Simulation summary

Formula, Space group, Case, Functional, Remark, Result, measured
CoCu(10-10) surface, No. 194, 4.3 Å thin film, DFT (PBEsol), -, mean distance to the nearest neighbour 2.368 Å; distance between the film's outermost nuclei 2.754 Å; shortest distance between two atoms 2.285 Å, -
ZnAg3, No. 65, "N(i)× center, 32-atom cell, Zn-rich growth conditions", DFT (PBE), -, formation energy 2.15 eV, -
SnCuO2, Cm, -, r²SCAN+rVV10, -, volume 14.1 Å³ per atom, -
SnSSe, P63mc, "sheet, 1 layer", PBE+D3(BJ), doubtful, ionization potential 6.30 eV, -
NbW2Mo, Imm2, "(010) surface, 6.8 Å film", rev-vdW-DF2, -, work function 4.90 eV, -
ordered Hf0.25Zr0.75NbN2, No. 187, -, DFT (PBE), doubtful: it includes the strain energy of another functional's geometry, energy of mixing from HfNbN2 and ZrNbN2 in the P-6m2 structure 0.413 meV/atom, -
silver bismuth sulphide (AgBiS2), No. 166, "(11-20) surface, 6.1 Å thin film", DFT (PBE), -, work function 4.52 eV, -
ordered HfTa0.5Nb0.5C2, No. 12, -, DFT (PBE), -, volume 11.9 Å³ per atom, -
WMoS3Se, P3m1, "neutral Se-on-S antisite (site 3 of 3), 24-atom cell", r²SCAN+D3(BJ), -, mean outward shift of the defect site's first shell of neighbours 0.025 Å; largest shift of a host atom 0.026 Å, -
Li2CuGe, F-43m, "(110) surface, 8.5 Å film", DFT (PBE), -, density of states within about 0.2 eV of the Fermi level 0.385 states/eV per atom, -
PtNiTe2(10-10) surface, No. 164, 10.8 Å thin film, MACE-MPA-0 (machine-learned potential), -, surface energy 0.29 J/m², -
ordered BaHf0.5Zr0.5O3, No. 123, -, HSE06@PBE, -, theoretical widest gap near the Fermi level 5.128 eV; theoretical gap between filled and empty levels 5.128 eV, -
Na2AgCu3Cl6, No. 157, -, DFT (PBEsol), doubtful, hole mass (harmonic mean over directions) 1.031 m_e, -
rocksalt gallium mononitride, -, -, hybrid DFT (HSE06), -, theoretical band gap 1.89 eV, "GaN (hexagonal): band gap 3.4 eV (298 K, direct, approximate)"
ordered Hf0.5Zr0.5O2, No. 11, -, DFT (PBE), -, volume 11.4 Å³ per atom, -
FeB-type titanium monosilicide, No. 62, "H(i)× center, 32-atom cell, Si-rich growth conditions", DFT-LDA, doubtful: it includes the strain energy of another functional's geometry, formation energy -0.23 eV, -
cubic strontium titanium trioxide, -, -, DFT (PBEsol), -, volume 11.8 Å³ per atom, volume 11.91 Å³/atom (diffraction)
InScO3, C2/m, -, DFT (PBE), -, theoretical band gap 2.90 eV, -
ScBiO2Se, No. 63, -, DFT (PBE), -, volume 17.7 Å³ per atom, -
ordered Ga0.4Al0.6Sb0.8As0.2(11-20) surface, No. 160, 6.5 Å thin film, DFT (PBE), -, ionization potential 4.86 eV, -
Co3Ni3P4, No. 25, -, DFT (r2SCAN), "doubtful: the average over energy may be far from the value at the Fermi level itself, and can even change the other way", density of states within about 0.4 eV of the Fermi level 0.384 states/eV per atom, -
CaMgZn2Sn2Se8, No. 5, -, PET-MAD-S 1.6 (machine-learned potential), -, bulk modulus 28 GPa, -
Sn3GeSi8, Cm, "neutral Ge-on-Sn antisite (site 2 of 3), 36-atom cell, from the pure elements", SCAN, doubtful: it includes the strain energy of another functional's geometry, formation energy -0.47 eV, -
GaAl3As4, Amm2, "neutral Ga interstitial, 64-atom cell, from the pure elements", BLYP+D3, doubtful: it includes the strain energy of another functional's geometry, formation energy 3.49 eV, -